{"formula": "Ga₂Al₂Te₃SSe₂", "sg": "P1", "xc": "HSE06", "hole mass (harmonic mean over directions) [m_e]": 0.799, "energy of mixing from GaAlS2Se and GaAlTe2Se in the Cm structure [meV/atom]": 10.31}
{"formula": "SrSn₂Te₃", "sg": "P3̄m1", "xc": "BLYP", "calculated smallest direct gap [eV]": 0.913}
{"formula": "Rb₂SCl₆", "sg": "Fm3̄m", "case": "uniaxial strain ε = -0.5% along [111]", "xc": "r2SCAN", "static dielectric constant": 8}
{"formula": "Ba₄Pt", "sg": "P2/m", "xc": "HSE06", "remark": "without LO-TO splitting", "highest zone-center phonon [cm-1]": 103}
{"formula": "BaCaAg₂Sn₂", "sg": "Imm2", "case": "-1.5% (100) biaxial strain", "xc": "PBEsol", "remark": "without LO-TO splitting", "highest zone-center phonon [cm-1]": 160}
{"formula": "TaIr", "sg": "Pnma", "xc": "rev-vdW-DF2", "formation energy [eV/atom]": -0.6}
{"formula": "EuOH", "sg": "R3̄m", "xc": "PBEsol+SOC", "calculated band gap [eV]": 0.0}
{"formula": "Zn₂C", "sg": "P3̄m1", "xc": "PET-MAD-S 1.6 (machine-learned potential)", "remark": "doubtful: the cell is unstable against strain in DFT", "elastic constant C11 [GPa]": 199.4, "elastic constant C12 [GPa]": 25.23, "elastic constant C13 [GPa]": 13.89, "elastic constant C33 [GPa]": 72.14, "elastic constant C44 [GPa]": -27.22}
{"formula": "Rb₂KCl₃", "sg": "P3̄m1", "xc": "PET-MAD-S 1.6 (machine-learned potential)", "volume [Å³/atom]": 34}
{"formula": "WCu₂Ni", "sg": "Pmmm", "xc": "PBEsol", "longitudinal speed of sound in a polycrystal [km/s]": 4.963, "transverse speed of sound in a polycrystal [km/s]": 2.283, "elastic Debye temperature [K]": 332.4}
{"formula": "TaW₂Mo₅", "sg": "I4/mmm", "xc": "r2SCAN", "resistivity from phonons at 300 K (in the basal plane) [μΩ cm]": 4.639, "resistivity from phonons at 300 K (along c) [μΩ cm]": 4.608, "electron-phonon coupling constant λ": 0.265, "electrons' mean free path at 300 K [nm]": 19.00}
{"formula": "MgAg₂SnSe₄", "sg": "I4̄", "xc": "r2SCAN", "formation energy [eV/atom]": -0.6}
{"formula": "Mg₂Mn₂SeTe₃", "sg": "P4̄m2", "case": "keeping the Mg₂Zn₂SeTe₃ lattice", "xc": "PBEsol", "largest spin moment on one atom [μB]": 4.305}
{"formula": "MgZnCd₅O₇", "sg": "Cm", "xc": "MACE-MPA-0 (machine-learned potential)", "transverse speed of sound in a polycrystal [km/s]": 2.023, "elastic Debye temperature [K]": 273.0}
{"formula": "PbSi₃C₃Sn", "sg": "Pm", "xc": "AM05", "density of states within about 0.2 eV of the Fermi level [states/eV per atom]": 0.275}
{"formula": "ZrNbTi₂Si₄", "sg": "Pm", "xc": "PBEsol", "elastic Debye temperature [K]": 585.2}
{"formula": "Ga₂SeS", "sg": "R3m", "case": "uniaxial ε_[11̄00] = +1%, ε_⊥ = 0", "experiment": "unstrained GaSe0.5S0.5 (alloy, layered hexagonal, P63/mmc): highest zone-centre phonon 340 cm⁻¹ (Raman spectroscopy)", "xc": "rVV10", "remark": "without LO-TO splitting", "highest zone-center phonon [cm-1]": 320}
{"formula": "HfSiO4", "sg": "I-4m2", "xc": "PBEsol", "lowest optical phonon at the zone centre (negative if imaginary) [cm⁻¹]": 54.65}
{"formula": "PtNiCuAl₃", "sg": "P3m1", "xc": "PBEsol", "remark": "without LO-TO splitting", "highest zone-center phonon [cm-1]": 333}
{"formula": "Pt₃Au₂Cu", "sg": "P3̄m1", "case": "uniaxial strain ε = -1% along [11̄00]", "xc": "EAM (force field)", "remark": "without LO-TO splitting", "highest zone-center phonon [cm-1]": 229}
{"formula": "CaAgSbO4", "sg": "I-4", "xc": "MACE-MPA-0 (machine-learned potential)", "remark": "doubtful: it relaxed to a cell whose proportions differ from the given one's by over 8%", "volume [Å³/atom]": 21}
{"formula": "Pb2MnTeO6", "sg": "Fm-3m", "case": "on the lattice of Ba2MnTeO6", "xc": "HSE06", "lowest optical phonon at the zone centre (negative if imaginary) [cm⁻¹]": -143.6}
{"formula": "Sc2CuPd", "sg": "Fm-3m", "xc": "LDA", "density of states within about 0.2 eV of the Fermi level [states/eV per atom]": 0.727, "mean Fermi velocity [10⁵ m/s]": 4.789}
{"formula": "Sc3AsS2", "sg": "Immm", "xc": "SevenNet-0 (machine-learned potential)", "remark": "without LO-TO splitting", "highest zone-center phonon [cm-1]": 242}